r2SCAN, from the optical spectrum gives C15 Laves phase BaPd2 an intraband plasma energy ħω_p of 2.00 eV.

HSE06 hybrid DFT gives Cs1 H2 Na1 in #129 a calculated smallest valence-to-conduction band separation at the same k-point of 4.06 eV.

HSE06 hybrid DFT predicts that defect chalcopyrite CdAl2S4 in #82 has a calculated smallest valence-to-conduction band separation at the same k-point of 4.07 eV. In experiments on it, the band gap is 3.82 eV (single crystal, 295 K, transmittance and reflectance).

r2SCAN meta-GGA gives LiPaRh2 in Fm-3m an average volume per atom of 17.0 Å³/atom.

r2SCAN+rVV10 gives Na2 Te5 in #2 a lowest zone-centre optical mode frequency of 34 cm-1 and a highest zone-centre phonon wavenumber with the longitudinal-optical (LO) correction of 170 cm-1.

HSE06 hybrid DFT predicts that Br2 Ce1 Cl4 Li2 in #12 has a calculated smallest valence-to-conduction band separation at the same k-point of 2.33 eV.

r2SCAN meta-GGA gives PmErIn2 in Fm-3m a formation energy per atom of -0.60 eV per atom.

r2SCAN meta-GGA predicts that Br1 I1 Lu2 O2 in #25 has a splitting between the top two valence bands at the VBM of 1.35 eV, a minimum energy separation to the next conduction band for states near the CBM of 0.48 eV, a closest approach in energy of the top valence band to the next lower band around the VBM of 1.17 eV and an average in-plane hole effective mass (r2SCAN) of 0.63 m_e.

r2SCAN+rVV10 with independent particles and HSE06's gap, where absorption reaches 1 per μm predicts that Ga4 S3 Se1 in #156 has a photon energy at which the absorption coefficient reaches 1 μm⁻¹ of 2.49 eV.

r2SCAN+rVV10 predicts that HeAs2Se3 in Pmn21 has a static ε_r of 8.6.

DFT (PBEsol) gives Ca1 Mg3 Pd2 in #191 a formation energy per atom of -0.48 eV per atom.

r2SCAN meta-GGA gives Cd14 La2 Zn3 in #166 a mass density of 8.32 g/cc, an energy above the lowest-energy combination of other phases of 16 meV per atom, a cohesion energy of 1.66 eV per atom and a N(E_F) of 0.26 per eV per atom.